TiRh2Sn (space group No. 139), (100)-oriented surface, 8.2 Å slab | r2SCAN+SOC | density of states within about 0.2 eV of the Fermi level: 0.768 states/eV per atom
Ba2Sn2S5O (space group No. 139) | SevenNet-l3i5 (machine-learned potential) (remark: doubtful: the cell and its end members may not have kept one structure) | energy of mixing from BaSnO3 and BaSnS3 in the Pm-3m structure: 38.62 meV/atom
HfTa2Nb2C5 (space group No. 12) | MACE-MPA-0 (machine-learned potential) | lowest optical phonon at the zone centre (negative if imaginary): 128.9 cm⁻¹
RbZnI3 (space group C2/m), neutral I interstitial, 30-atom cell | HSE | calculated widest gap near the Fermi level: 2.268 eV | calculated gap between filled and empty levels: 1.361 eV | net spin moment of the cell: 1 μB | largest spin moment on one atom: 0.540 μB
Sc6In2O (space group No. 225) | HSE | density of states within about 0.4 eV of the Fermi level: 0.854 states/eV per atom
YNbN2O (space group No. 26) | r²SCAN | energy of formation: -2.1 eV per atom
CaHSBr (space group P63mc), (11-20) surface, 6.5 Å film | HSE | surface energy: 0.3 J/m²
Sc2Te3 (space group P-1) | r²SCAN | lattice constant a: 7.181 Å | lattice constant b: 7.181 Å | lattice constant c: 13.82 Å
ZrPtSe2Te2 (space group Cm), sheet, 2 layers | HSE06+D3(BJ) (remark: doubtful) | ionization potential: 5.3 eV
α-PbO2-type SnO2 (space group Pbcn), Be substituting for Sn, 1 in 8 | HSE (remark: doubtful) | calculated widest gap near the Fermi level: 2.075 eV [experiment: SnO2 (Pbcn): band gap = 3.74 eV (film, optical transmission)]
RbK2Nb3O9 (space group No. 156) | r²SCAN | volume: 13 Å³ per atom
KNaTiF6 (space group P312) | r²SCAN | calculated widest gap near the Fermi level: 5.631 eV | calculated gap between filled and empty levels: 5.631 eV